Simulation summary

Q: What does PBEsol+D3 give for the trigonal tellurium(0001) surface (No. 152) (thickness t = 15.9 Å)?
A: The work function is 4.4 eV.
In experiments on Te (hexagonal, P3121), the work function is 4.95 eV.

Q: What does LDA give for the NiAs-type SnAu(11-20) surface (thickness t = 6.5 Å)?
A: The work function is 4.6 eV.

Q: What does PBE give for the TaTiSi₄(110) surface (No. 22) (thickness t = 8.3 Å)?
A: The work function is 4.0 eV.

Q: What does LDA give for the RuMoSi(110) surface (No. 216) (thickness t = 10.2 Å)?
A: The work function is 4.7 eV.

Task: estimate the LDA result for a (001) film of nickel monosilicide (thickness t ≈ 11 Å).
Answer: work function 4.7 eV

Q: What does r2SCAN give for the palladium monoselenide(11-20) surface (No. 194) (thickness t = 5.7 Å)?
A: The work function is 5.0 eV.

Task: estimate the RPBE+D3 result for the ZnCdCa(010) surface (No. 46) (thickness t = 16.0 Å).
Answer: work function 2.7 eV

Task: estimate the PBE result for the ReNbSi₄(100) surface (No. 12) (thickness t = 7.9 Å).
Answer: work function 4.8 eV

Task: estimate the PBEsol result for the bcc indium metal(110) surface (thickness t = 15.7 Å).
Answer: work function 4.0 eV
Experiment gives In (tetragonal, In type, I4/mmm) a work function of 4.08 eV.

Q: What does PBEsol give for the YSc₂N₃(110) surface (No. 139) (thickness t = 9.3 Å)?
A: The work function is 3.3 eV.

Q: What does PBEsol give for the (111) surface of Pd (Fm-3m) (17.9 Å film)?
A: The work function is 5.4 eV.
Experimentally, the (111) surface of Pd (Fm-3m) has a work function of 5.55 eV ((111) face).

Q: What does rVV10 give for the (111) surface of fluorite-type CoSi2 (Fm-3m) (6.2 Å film)?
A: The work function is 5.2 eV.
Experiment gives CoSi2 (Fm-3m) a work function of 4.55 eV (polycrystal).

Q: What does RPBE give for the Cu3Au-type MnPt₃(111) surface (thickness t = 6.8 Å)?
A: The work function is 5.1 eV.

Task: estimate the LDA result for the lacunar spinel GaMo₄S₈(001) surface (No. 216) (thickness t = 4.8 Å).
Answer: work function 4.9 eV

Q: What does r2SCAN+rVV10 give for the bcc elemental chromium(111) surface (thickness t = 6.5 Å)?
A: The work function is 4.4 eV.
In the lab, Cr (Im-3m) shows a work function of 4.5 eV.

Q: What does MS2 give for the SnCu₃(0001) surface (No. 194) (thickness t = 6.4 Å)?
A: The work function is 4.7 eV.

Task: estimate the PBEsol result for a sheet of Sn4S4Te3Se (P3m1) (1 layer) (remark: doubtful).
Answer: work function 5.0 eV

Task: estimate the PBEsol result for the InMn₂B₂(100) surface (No. 65) (thickness t = 4.3 Å) (remark: doubtful).
Answer: work function 4.5 eV

Task: estimate the r2SCAN result for the CuAl(101) surface (No. 123) (thickness t = 10.7 Å).
Answer: work function 4.5 eV

Task: estimate the PW91 result for the epsilon-copper(I) antimonide(100) surface (No. 59) (thickness t = 4.3 Å).
Answer: work function 4.2 eV

Task: estimate the HSE06 result for a (111) film of elemental tin (thickness t ≈ 8 Å) (remark: doubtful: this k-mesh is coarse for a metal).
Answer: work function 3.5 eV

Task: estimate the PBE result for the (010) surface of CoNi2Al3 (Cmmm) (12.3 Å film).
Answer: work function 4.8 eV

Q: What does PBEsol give for the CrMoSi₂(001) surface (No. 4) (thickness t = 4.7 Å) (remark: doubtful)?
A: The work function is 4.2 eV.

Task: estimate the PBEsol result for a (111) film of Bi₂Au (thickness t ≈ 8 Å).
Answer: work function 4.1 eV